Computed values

| Formula | Space group | Case | measured | Functional | Remark | Result |
|---|---|---|---|---|---|---|
| In2SSe | #164 | two-dimensional crystal, 2-layer | - | DFT (LDA) | - | valence band maximum below the vacuum level 5.93 eV |
| CNb2 | #164 | S substituting for C, dopant: S, 11.1% | - | DFT-PBE | - | N(E) within ~0.4 eV of EF 0.495 states/eV per atom |
| CoNiSi4 | #129 | - | - | DFT (LDA) | - | N(E) within ~0.4 eV of EF 0.195 states/eV per atom |
| (110) CsCl-type AlPd surface | - | 10.8 Å thick layer | - | DFT-PBEsol | - | average nearest-neighbour interatomic distance 2.577 Å; slab thickness between the outermost nuclei 8.660 Å; minimum atomic pair distance r_min 2.529 Å |
| Ba3Zr2HfO9 | P-3m1 | Sr substituting for Ba (site 2 of 2), 1 in 6 | - | revPBE | - | computed highest occupied to lowest unoccupied eigenvalue gap 3.249 eV |
| FeNb4Se8 | #12 | - | - | PET-OMat-S (machine-learned potential) | doubtful: it includes the strain energy of another functional's geometry | E_f -0.75 eV/atom |
| CdIr2MgO12Sr6 | #155 | - | - | DFT-r2SCAN | doubtful | N(E) within ~0.4 eV of EF 0.306 states/eV per atom; spin polarization near the Fermi level -72.25 % |
| S6SeTeW2Zr2 | - | two-dimensional crystal | - | PET-OMAD-S (machine-learned potential) | - | mixing enthalpy ΔH_mix with respect to WZrS3Se and WZrS3Te in the same 2D structure -1.500 meV per atom |
| Mo3Se8W | #25 | neutral Se antisite on the Mo site (site 1 of 3), 24-atom host supercell | - | DFT-HSE06 | doubtful: the moment doesn't fit the electron count, so bands are partly filled on this k-mesh | computed max. energy gap near EF 0.279 eV; computed highest occupied to lowest unoccupied eigenvalue gap 0.000 eV; total spin magnetic moment of the cell 1 μB; largest local spin magnetic moment μ_spin 0.542 μB |
| (010) Cd2Hg3S3Te3Zn surface | #8 | 6.5 Å thick layer | - | DFT-PBEsol | - | surface energy per unit area 0.26 J/m2 |
| GeSe4Sn | #12 | two-dimensional crystal, 2-layer | - | PBE+D3(BJ) | doubtful: the gap is so narrow that the bands may be crossed or inverted | computed direct band gap 0.300 eV |
| (11-20) InNbSi2 surface | #160 | 5.2 Å thick layer | - | DFT-PBEsol | - | surface energy per unit area 1.06 J/m2 |
| AsLi2PSe4 | #1 | - | - | DFT-PBE | - | orientationally averaged effective hole mass (harmonic average) 0.568 m_e; Hill shear modulus 13.83 GPa; VRH Young's modulus 33.52 GPa; highest phonon frequency at q = 0 for the cell used in the calculation 369.8 cm-1; formation energy referenced to the Cc phases of LiAsSe2 and LiPSe2 1.095 meV per atom; Poisson's ratio (Voigt–Reuss–Hill average) 0.212 |
| (001) S2Sn surface | #227 | 10.4 Å thick layer | bulk S2Sn (P-3m1): band gap 2.14 eV (300 K, optical absorption) | DFT-r2SCAN | - | computed energy band gap 1.23 eV |
| 1T-Se2Ti | - | - | - | PBE+D3(BJ) | - | N(E) within ~0.2 eV of EF 0.314 states/eV per atom; mean Fermi speed 4.184 10⁵ m/s |
| CuGaS4Zn2 | #121 | - | volume 19.03 Å³/atom (299 K, diffraction) | DFT-PBEsol | - | atomic volume 18.8 Å^3/atom |